1. MnO2 (manganese dioxide) (space group No. 102), +1% strain along [110], no Poisson relaxation: GGA-PBE net magnetic moment 0.00 μB/atom
2. ordered In0.5Al0.5P (space group No. 156), 17% unlike-species pairs, P3m1 ordering: GFN1-xTB (tight binding) volume 24.0 Å³/atom
3. Sc5InN6 (space group P4/mmm): PET-MAD-S 1.6 (machine-learned potential) bulk modulus 195 GPa
4. AlB7P8 (space group No. 42): r2SCAN+D3(BJ) density 2.136 g/cm³, mean distance to the nearest neighbour 1.880 Å, lattice constant a 6.586 Å, lattice constant b 14.50 Å, lattice constant c 11.41 Å, mean distance from the P site to its first shell of neighbours 1.876 Å
5. GeSc4Te7 (space group No. 164): r2SCAN+rVV10 computed band gap 0.65 eV
6. rock-salt YSe (space group Fm-3m), -3% biaxial strain in the (001) plane: GGA-PBE (remark: without LO-TO splitting) highest zone-center phonon frequency 238 cm-1
7. SnSi7 (space group Pm), -0.5% biaxial strain in the (001) plane: GFN1-xTB (tight binding) volume 22.9 Å³/atom
8. tetragonal PTO, ε_[110] = +1.5%, uniaxial: GGA-PBEsol lowest optical phonon at the zone centre (negative if imaginary) 74.45 cm⁻¹, mean electronic relative permittivity 7.357, long-wavelength refractive index (mean over directions) 2.712; vs experiment: unstrained PbTiO3 (P4mm): electronic permittivity 7 (300 K); unstrained PbTiO3 (tetragonal, P4mm): refractive index 2.75 (at 589 nm)
9. TaVN2 (space group No. 38), ε_biax = +1.6% in the (001) plane, all other strains zero: SCAN (remark: doubtful) density of states within about 0.2 eV of the Fermi level 0.079 states/eV per atom
10. PbCaHfSnO6 (space group No. 216): HSE06@PBE computed smallest direct gap 4.898 eV
11. CuO (space group P42/mnm): LDA density of states within about 0.2 eV of the Fermi level 0.956 states/eV per atom
12. Nb2C (niobium subcarbide) (space group No. 164), using the Sc2C cell parameters: GGA-PBEsol resistivity times mean free path, ρλ (along c) 15.99 10⁻¹⁶ Ω m²
13. alpha-gallium(III) nitride: optB88-vdW lowest optical phonon at the zone centre (negative if imaginary) 130.6 cm⁻¹
14. TiMoSi2 (space group No. 25): r²SCAN lattice constant a 3.119 Å, lattice constant b 4.001 Å, lattice constant c 4.650 Å, density 5.721 g/cm³, mean distance to the nearest neighbour 2.611 Å, shortest distance from Mo to its first shell of neighbours 2.607 Å
15. full-Heusler TiAlRu2: r²SCAN elastic constant C44 98.95 GPa, Poisson's ratio (Hill average) 0.307, longitudinal speed of sound in a polycrystal 6.610 km/s, transverse speed of sound in a polycrystal 3.485 km/s, elastic Debye temperature 482.6 K
16. Al2AsSb (space group P-4m2), +2% uniaxial strain along [110]: GGA-PBEsol computed band gap 0.57 eV
17. SnGe4S2Se3 (space group No. 160): PET-OMat-S (machine-learned potential) lowest optical phonon at the zone centre (negative if imaginary) 36.29 cm⁻¹
18. Mo2Ta3N5 (space group No. 166), 20 GPa: r²SCAN lattice constant a 3.092 Å, lattice constant c 36.03 Å, density 13.44 g/cm³, mean distance to the nearest neighbour 2.136 Å, mean distance from the Mo site to its 6 nearest neighbours 2.172 Å
19. cubic LaAlO3 (space group Pm-3m), +2% biaxial strain in the (111) plane: PET-OMat-S (machine-learned potential) energy relative to the unstrained cell 11.53 meV/atom, mean in-plane stress, positive in tension 8.074 GPa
20. AgSbS2 (silver antimony sulfide) (space group No. 160): GGA-PBE elastic Debye temperature 195.3 K
21. anatase-type ZrO2 (space group I41/amd): r²SCAN computed band gap 4.51 eV; vs experiment: ZrO2 (P21/c): band gap 5.5 eV
22. Y3ScIn4Ga4N12 (space group No. 156): GGA-PBEsol lowest optical phonon at the zone centre (negative if imaginary) 85.10 cm⁻¹
23. Ti2Si3C5 (space group R3m), -2.4% biaxial strain in the (0001) plane: rSCAN (remark: doubtful) mean electron effective mass 0.75 m_e
24. Co6TiSiGe5 (space group P6mm), at 5 GPa: LDA density of states within about 0.4 eV of the Fermi level 0.720 states/eV per atom, largest spin moment on one atom 0.000 μB
25. RbSr2AsBr2 (space group No. 187): GGA-PBEsol elastic Debye temperature 188.1 K
26. LiHS (lithium hydrogen sulfide) (space group No. 26), ε_[010] = -2%, uniaxial: PBE+D3(BJ) energy relative to the unstrained cell 1.062 meV/atom, uniaxial stress, positive in tension -1.017 GPa
27. Cu2ZnSnSe4 (CZTSe) (space group No. 121): PET-MAD-S 1.6+D3(BJ) (machine-learned potential) volume 22.7 Å³/atom; vs experiment: volume 22.93 Å³/atom (diffraction)
28. hcp iron (space group No. 194): PET-OMat-S (machine-learned potential) (remark: without LO-TO splitting) highest zone-center phonon frequency 294 cm-1
29. ordered Al2Se1.5Te1.5 (space group No. 10), (001)-plane biaxial strain: +1%: PBE+D3(BJ) volume 24.4 Å³/atom
30. alpha-magnesium bismuthide: r²SCAN formation energy -0.31 eV/atom; vs experiment: formation enthalpy -30.3 kcal/mol (298 K)
31. Fe2Co3Pt (space group No. 65), ε_[001] = -1%, uniaxial: GGA-PBEsol lattice constant a 4.120 Å, lattice constant b 12.21 Å, lattice constant c 2.778 Å, density 11.49 g/cm³, mean distance to the nearest neighbour 2.409 Å, shortest distance from Pt to its first shell of neighbours 2.485 Å
32. ordered Zr0.5Ti0.5Si (space group No. 59): GGA-PBEsol lattice constant a 3.674 Å, lattice constant b 7.452 Å, lattice constant c 4.732 Å, density 5.005 g/cm³, mean distance to the nearest neighbour 2.607 Å, shortest distance from Zr to its first shell of neighbours 2.744 Å